Calculated properties

HSE06@PBE run on Mo3SeS5 (Cm), sheet, 2 layers (remark: doubtful) finished: ionisation energy = 5.25 eV
WC run on ordered Cd0.5Zn0.5S (P3m1, #156), (11-20) face, 7.9-Å-thick slab finished: ionisation energy = 6.12 eV
PBE run on Zn2SO (Cm, #8), (010) face, 5.2-Å-thick slab finished: ionisation energy = 6.17 eV
LDA run on BaTa2O6 (barium metatantalate) (Pbam, #55), (100) face, 12.2-Å-thick slab finished: ionisation energy = 6.16 eV
PBE run on 3R-molybdenum diselenide, two-dimensional (2D) nanosheet, N = 3 layers (remark: doubtful) finished: ionisation energy = 5.01 eV
rSCAN run on 3R-tungsten disulfide (R3m, #160), two-dimensional (2D) nanosheet, N = 4 layers (remark: doubtful) finished: ionisation energy = 5.15 eV; vs measured: WS2 (R3m): ionisation energy = 5.74 eV (film, 1 layer)
LDA run on SnSSe (P3m1, #156), two-dimensional (2D) nanosheet, 1L nanosheet (remark: doubtful) finished: ionisation energy = 6.15 eV
r2SCAN run on ordered Mg0.5Cd0.5I2, two-dimensional (2D) nanosheet finished: ionisation energy = 6.58 eV
LDA run on SrBiS2F (P4/nmm, #129), two-dimensional (2D) nanosheet, N = 2 layers finished: ionisation energy = 5.42 eV
PBE run on HfSiC2 (P3m1, #156), (11-20) face, 6.7-Å-thick slab finished: ionisation energy = 3.81 eV
PBEsol run on CaZnF4 (Cmmm, #65), (010) face, 7.1-Å-thick slab finished: ionisation energy = 8.09 eV
PBEsol run on thortveitite-type cadmium pyroarsenate (C2/m, #12), (110) face, 5.6-Å-thick slab finished: ionisation energy = 7.47 eV
HSE06 run on SrCaPBr (P4/mmm), (110) surface, 6.1 Å film finished: ionisation energy = 3.92 eV
PBE run on ferroelectric lithium niobate (R3c, #161), (11-20) face, 7.8-Å-thick slab finished: ionisation energy = 7.19 eV
LDA run on GeBi2Te4 (R-3m, #166), two-dimensional (2D) nanosheet, N = 2 layers finished: ionisation energy = 4.91 eV
r2SCAN run on monoclinic zirconia, (001) face, 10.6-Å-thick slab (remark: doubtful: a label or description may not fit the structure that was computed) finished: ionisation energy = 7.45 eV
r²SCAN+rVV10 run on HfSn3Se8 (P-3m1), sheet, 3 layers finished: ionisation energy = 6.30 eV
LDA run on zinc-blende silicon carbide, (110) face, d_slab = 9.3 Å, hydrogen termination finished: ionisation energy = 5.26 eV
r²SCAN+D3(BJ) run on BiTeI (P3m1), sheet, 2 layers (remark: doubtful) finished: ionisation energy = 5.33 eV
PBE run on Al2In2BP5 (Cm, #8), (010) face, 5.8-Å-thick slab finished: ionisation energy = 5.33 eV
PBE run on ordered Sn0.5Ge0.5O2 (P-421m, #113), (100) face, 6.9-Å-thick slab finished: ionisation energy = 7.82 eV
r²SCAN+rVV10 run on ordered InTe0.5Se0.5 (Cm, #8), two-dimensional (2D) nanosheet, 1L nanosheet finished: ionisation energy = 5.91 eV
PBE run on Ba2ZnMoO6 (Fm-3m), (110) surface, 8.7 Å film finished: ionisation energy = 5.43 eV
HSE06 run on rock-salt calcium selenide, (110) face, 6.3-Å-thick slab finished: ionisation energy = 4.52 eV
PW91 run on WSBr (F-43m, #216), (001) face, 10.1-Å-thick slab finished: ionisation energy = 4.67 eV
rSCAN run on SnSb2Te4, two-dimensional (2D) nanosheet finished: ionisation energy = 5.04 eV
PBEsol run on tetragonal germanium dioxide, (110) face, 12.7-Å-thick slab finished: ionisation energy = 7.85 eV
PBE run on Li2PdH4 (I4/mmm), (101) surface, 7.4 Å film finished: ionisation energy = 5.55 eV
r²SCAN+D4 run on sphalerite (zinc sulfide), (110) face, 11.4-Å-thick slab finished: ionisation energy = 6.32 eV; vs measured: ionisation energy = 7.5 eV ((110) face, photoemission)
PBEsol run on Sn2CGe (Pmn21, #31), (100) face, 3.9-Å-thick slab finished: ionisation energy = 4.66 eV
rev-vdW-DF2 run on orthorhombic antimony selenide, two-dimensional (2D) nanosheet, N = 2 layers finished: ionisation energy = 5.21 eV; vs measured: Sb2Se3 (orthorhombic, Pbnm setting, Pnma): ionisation energy = 5.13 eV ((100) face, XPS valence band edge and secondary electron cut-off)
PBE+D3(BJ) run on WSSe (R3m, #160), two-dimensional (2D) nanosheet, N = 3 layers (remark: doubtful) finished: ionisation energy = 5.59 eV